PBEsol predicts that the (11-20) facet of As5Ga3In2 [R3m] (6.2 Å film) has a calculated band gap Eg of 0.28 eV. In the lab, Ga0.6In0.4As (alloy, F-43m) shows a band gap of 0.9 eV (polycrystal, direct, n-type, extrapolated to 0 K, optical absorption).
HSE06 predicts that a two-dimensional crystal of SSeSn [Cm] (2 layers) has a calculated band gap Eg of 1.55 eV. In experiments on SSeSn (alloy, P-3m1), the band gap is 1.59 eV (nanostructure, diffuse reflectance).
revPBE predicts that the (110) facet of zinc blende CdSe (8.8 Å film) has a calculated band gap Eg of 1.42 eV. Measurements on bulk CdSe (sphalerite, F-43m) find a band gap of 1.7 eV (300 K, direct).
PW91 gives Cd6SSe4Te [Cm] a calculated band gap Eg of 0.35 eV.
MS2 predicts that the (110) facet of 3C-CSi (9.3 Å film, hydrogen-capped) has a calculated band gap Eg of 2.37 eV. Experimentally, bulk CSi (β (cubic, diamond-type), F-43m) has a band gap of 2.2 eV.
HSE06 gives Mg2O4SnZn [Cmmm] a calculated band gap Eg of 0.67 eV.
HSE06 gives CaAgP [P-62m] (remark: doubtful: the step to a band edge, which was taken from another method's bands, may not hold here) a calculated band gap Eg of 0.00 eV.
rSCAN gives layered perovskite F4K2Mn a calculated band gap Eg of 1.83 eV.
HSE06@PBE predicts that LiNO2 [Imm2] has a calculated band gap Eg of 4.08 eV.
LDA predicts that Si3GeSn2 [P3m1] has a calculated band gap Eg of 0.00 eV.
PBE0@PBE gives the (110) facet of Pb3Se2Te [I4/mmm] (6.2 Å film) a calculated band gap Eg of 2.06 eV.
PBE0@PBE predicts that Sn3GeO8 [I-42m] has a calculated band gap Eg of 3.25 eV.
WC gives Mg8SiGe3 [Pm-3m] a calculated band gap Eg of 0.35 eV.
HSE06@PBE gives CdS2Zn [P3m1] a calculated band gap Eg of 2.27 eV.
PBEsol gives O8SnTi3 [P3m1] a calculated band gap Eg of 3.54 eV.
PBE0@PBE predicts that InGa2Al3As6 [Cm] has a calculated band gap Eg of 2.25 eV.
HSE06 gives H2Li2Pd [Fmmm] a calculated band gap Eg of 0.00 eV.
PBE gives BrFRb2 [P4/mbm] a calculated band gap Eg of 3.59 eV.
PBEsol gives the (11-20) facet of AlCu [R-3m] (5.5 Å film) a calculated band gap Eg of 0.00 eV. Experiment gives bulk AlCu (C2/m) a band gap of 0 eV (metallic, no gap).
GW (G₀W₀@PBE) predicts that BaPbMoWO8 [I-4] has a calculated band gap Eg of 5.33 eV.
WC gives the (010) facet of Ge2SeTe [Cm] (6.1 Å film) a calculated band gap Eg of 0.87 eV.
PBEsol gives Ag2CuAl2 [Immm] a calculated band gap Eg of 0.00 eV.
optB88-vdW gives a sheet of W2Se3S [Cm] (2 layers) a calculated band gap Eg of 1.19 eV.
HSE06@PBE predicts that the (11-20) facet of w-BN [P6_3mc] (3.8 Å film) has a calculated band gap Eg of 3.57 eV. In experiments on bulk BN (hexagonal, P63/mmc), the band gap is 6.0 eV (direct).